Compound; Space group; Case; Theory; Cell volume per atom [Å³ per atom]; lab value
CuHgNaSe₄Sn; I-4; (110) plane strained biaxially by -2.4%; vdW-DF-C09; 27; -
Ge₂Si₃Sn; I-4m2; -; DFT-PBEsol; 23; -
GaIr₂Sc₃; P4/mmm; -; DFT (LDA); 16; -
Fe₃NbRu₃Ta₂Ti₃; Cmm2; -; PET-OMat-S (machine-learned potential); 15; -
CdP2O6; P-31m; -; PET-MAD-S 1.6 (machine-learned potential); 10; CdP2O6 (C2/c): volume = 13.41 Å³/atom (296 K, diffraction)
AgBrCl₃Ga; P1; -; DFT-PBEsol; 30; -
Al₃Ba₃Ge₂O₁₄Sb; P321; -; DFT-PBEsol; 14; -
Al₂AsIn₄PSb₄; C2; P = 2 GPa; DFT-PBEsol; 29; -